Computed values

## monoclinic BiLiO₂ (space group P2₁/m)
r2SCAN+D4 results
mean atomic volume: 14.0 Å^3/atom
lab value: BiLiO2 (Ibam): volume 14.51 Å³/atom (diffraction)

## hexagonal Bi₂CoZr₆ (space group P6̄2m)
DFT-r2SCAN results
mean atomic volume: 22.1 Å^3/atom

## monoclinic MgNd₂O₁₂Ti₄ (space group Pm)
DFT-r2SCAN results
mean atomic volume: 11.9 Å^3/atom

## stannite-type copper cadmium tin sulfide
DFT-r2SCAN results
mean atomic volume: 21.2 Å^3/atom